First-principles data

AuLi5Cl6 [C2/m] by PET-MAD-S 1.6 (machine-learned potential) -> bulk modulus 27 GPa
Ti [P6/mmm] by GFN1-xTB (tight binding) -> bulk modulus 145 GPa; vs experimental value: bulk modulus = 107 GPa (equation of state from high pressure-temperature diffraction)
Ca2Sr2Sb2O [Imm2] by DFT (r2SCAN) -> bulk modulus 44 GPa
Pb2Al2MnRe [P-4m2] by PET-OMat-S (machine-learned potential) -> bulk modulus 73 GPa
Al2CoRu [Fm-3m] by PET-MAD-S 1.6 (machine-learned potential) -> bulk modulus 199 GPa
TiPtSi2 [Pmn21] by PET-OMAD-S (machine-learned potential) -> bulk modulus 168 GPa
Cu7Ag2NiPd2 [Pmm2] by EAM (force field) -> bulk modulus 124 GPa
MgLi6Cl8 [Fm-3m] by DFT (LDA) -> bulk modulus 37 GPa
NbZrSr2O6 [P4/m] by MACE-MPA-0 (machine-learned potential) -> bulk modulus 146 GPa
GaInSc4N6 [Cm] by PET-OMAD-S (machine-learned potential) -> bulk modulus 197 GPa
NbN [Fm-3m] by DFT-PBEsol -> bulk modulus 336 GPa; vs experimental value: bulk modulus = 319 GPa (on a polycrystal)
Re3P [I-42m] by MACE-MPA-0 (machine-learned potential) -> bulk modulus 372 GPa